Simulation summary

GaTaN$_{2}$ (R3m, #160) by HSE → net magnetization 0.0 μB/atom
MgBeSi$_{2}$As$_{4}$ (I$\bar{4}$2m, #121) by r²SCAN → volume per atom 21 A^3/atom
ordered Cd$_{0.5}$Zn$_{0.5}$O (P3m1, #156) by AMSET without the carriers' screening of phonons (r²SCAN's bands fitted to HSE06's, with spin-orbit coupling) → AMSET-calculated hole mobility μ$_{h}$ at 600 K 3 cm² V⁻¹ s⁻¹, (S²σ)_max for hole doping (AMSET, T = 600 K) 8.3 μW/(cm K²), S (AMSET, p = 10¹⁹ cm⁻³, T = 600 K) 524 μV/K, ZT_max (p-type, T = 600 K, κ$_{ph}$ assumed) 0.36, hole mobility μ$_{h}$ at 600 K along the second-highest-mobility axis (AMSET) 3 cm² V⁻¹ s⁻¹, 1/τ$_{POP}$ (holes, pure crystal, 600 K) 250.1 per ps
PaTcGe (P$\bar{6}$2m, #189) by r²SCAN, from the Fermi surface → average unscreened plasma frequency 2.47 eV
calcite-type VBO$_{3}$ (R$\bar{3}$c, #167), double counting: following, bands: r2scan, kelvin: 600, wavelength: 633 by r²SCAN+DMFT at 600 K with no U on the anions, paramagnetic, at long wavelengths → long-wavelength refractive index from DMFT 2.07
LiRuAlSi (F-43m) by r²SCAN → G 39.8 GPa, Young's modulus (Y) 110 GPa
Zr3Pt4Sb4 (I-42m) by r²SCAN → net magnetization 0.0 μB/atom
β-PrZnPO (R$\bar{3}$m, #166) by r²SCAN (remark: 4f levels left out) → calculated band-gap energy 1.5 eV
NaSbTeO$_{6}$ (P321, #150) by r²SCAN+rVV10 → mass density 5.66 g/cc, decomposition energy ΔE$_{d}$ (compound minus competing phases) 28 meV atom⁻¹, cohesive energy 4.11 eV/atom
K$_{2}$BaBeI$_{4}$Br$_{2}$ (Cmc2$_{1}$, #36) by r²SCAN → net magnetization 0.0 μB/atom
BaLa$_{3}$SbSi$_{3}$O$_{13}$ (P2$_{1}$, #4) by r²SCAN → mass density 5.20 g/cc, decomposition energy ΔE$_{d}$ (compound minus competing phases) 31 meV atom⁻¹, cohesive energy 6.42 eV/atom
CaMnO3 (Pnma) by harmonic phonons (r²SCAN+U, with PBEsol+U's Born charges) → lowest ω$_{opt}$(Γ) (r2SCAN+U, < 0 if imaginary) 152 cm^-1, max. phonon frequency at q = 0 (r2SCAN+U, without NAC) 764 cm^-1, r2SCAN+U frequency of the lowest cell-doubling zone-boundary phonon (imaginary modes listed as negative) 106 cm^-1, lowest phonon frequency ω$_{min}$ in r2SCAN+U (negative if imaginary, otherwise set to 0) 0 cm^-1, maximum phonon frequency (r2SCAN+U) 772 cm^-1, average phonon frequency (r2SCAN+U) 367 cm^-1
β-cristobalite-type GeO2 (I-42d), temperature: 300 by HSE → κ$_{L}$ along c at 300 K (HSE06, phonon BTE) 8.01 W/m·K, increase in lattice thermal conductivity on isotopic purification at 300 K (HSE06) 1.2 % [measured: GeO2 (P42/mnm): thermal conductivity = 52.9 W/(m K) (film, 1100 nm, along c, 300 K, time-domain thermoreflectance)]
(0 0 1) AgCuAl$_{2}$S$_{4}$ surface (I$\bar{4}$2m, #121) by r²SCAN → E$_{surf}$ 0.6 J/m^2
TeO$_{2}$ (P3$_{2}$21, #154) by r²SCAN → volume per atom 16 A^3/atom [measured: TeO2 (P41212): volume = 14.66 Å³/atom (diffraction)]
6H-GaP by HSE → lattice thermal conductivity κ$_{a}$ at 300 K (Boltzmann transport, HSE06 hybrid functional) 99.32 W/m·K, HSE06-BTE κ$_{l}$ ∥ b at 300 K 99.32 W/m·K, κ$_{L}$ along c at 300 K (HSE06, phonon BTE) 73.62 W/m·K, HSE06 BTE mean free path Λ$_{50}$ at 50% thermal conductivity accumulation at 300 K 913.1 nm, mean phonon thermal conductivity κ$_{ph}$ at 300 K for isotopically pure material (Boltzmann transport, HSE06) 99.22 W/m·K, proportion of heat-carrying phonon scattering due to 4-phonon interactions at 300 K (Peierls-Boltzmann equation, HSE06 hybrid functional) 16.0 % [measured: GaP (F-43m): thermal conductivity = 75.2 W/(m K) (300 K), thermal conductivity = 0.8 W/(cm K)]